First-principles data

Within HSE06, Cd$_4$SnS$_5$ (#139) is found to have an atomic volume of 21.1 Å^3/atom. Within N12, MgHg$_4$O$_5$ (#87) is found to have an atomic volume of 13.8 Å^3/atom. YMn2Ga2 (I4/mmm) was studied in BEEF-vdW (remark: not the ground state), where its atomic volume equals 17.7 Å^3/atom. Within PET-OMAD-S (machine-learned potential), LiPd$_2$In (#225) is found to have an atomic volume of 15.2 Å^3/atom. ilmenite NiTiO$_3$ (#148) was studied in r2SCAN+rVV10 (remark: not the ground state), where its atomic volume equals 9.9 Å^3/atom. When NiTiO3 (R-3) is measured, the volume is 10.08 Å³/atom (diffraction). Within HSE06, VTaSi (#129) is found to have an atomic volume of 15.4 Å^3/atom. CoPt3O6 (Cmmm) was studied in MS1 (remark: not the ground state), where its atomic volume equals 11.2 Å^3/atom. Cd$_4$S$_3$Se (#139) was studied in HISS, where its atomic volume equals 20.7 Å^3/atom. ZnCu (#187) was studied in CHGNet 0.3.0 (machine-learned potential), where its atomic volume equals 12.9 Å^3/atom. In the lab, ZnCu (Pm-3m) shows a volume of 12.77 Å³/atom (diffraction). ScTi$_7$ (#187) was studied in PBEsol, where its atomic volume equals 17.3 Å^3/atom. Within HISS, AgLaYAl (F-43m) is found to have an atomic volume of 26.6 Å^3/atom. Within AM05, ZnAlNO (#26) is found to have an atomic volume of 11.1 Å^3/atom. Li2MgIn (Fm-3m) was studied in HSE06, where its atomic volume equals 18.6 Å^3/atom. Within r2SCAN, BaCaAg$_2$Sn$_2$ (#44) ((100)-plane biaxial strain: -1.5%) is found to have an atomic volume of 27.0 Å^3/atom. Within PBEsol, Ba$_2$ZrSnN$_4$ (#82) is found to have an atomic volume of 18.7 Å^3/atom. Within SevenNet-0 (machine-learned potential), HgZn4Te5 (I-4m2) (at 8 GPa) is found to have an atomic volume of 26.9 Å^3/atom. Within r2SCAN+SOC, BaPtGe$_3$ (#107) is found to have an atomic volume of 21.6 Å^3/atom. As measured, BaPtGe3 (I4mm) has a volume of 21.31 Å³/atom (293 K, diffraction). Within PET-OMAD-S (machine-learned potential), AgGeP (#160) is found to have an atomic volume of 18.3 Å^3/atom. SrPtTe (#109) was studied in PBEsol, where its atomic volume equals 26.2 Å^3/atom. LuBiO$_3$ (#148) (pressurized to 2 GPa) was studied in r2SCAN, where its atomic volume equals 14.5 Å^3/atom. ScPtRhIn (#216) was studied in BEEF-vdW, where its atomic volume equals 17.6 Å^3/atom. Within optB88-vdW, AgCuHfSe3 (Cmcm) is found to have an atomic volume of 21.0 Å^3/atom. 1T-VSe2 (P-3m1) was studied in BEEF-vdW (remark: doubtful: it relaxed to a cell whose proportions differ from the given one's by over 8%), where its atomic volume equals 21.7 Å^3/atom. SrAu$_2$ZnGa (#119) was studied in PBEsol, where its atomic volume equals 21.1 Å^3/atom.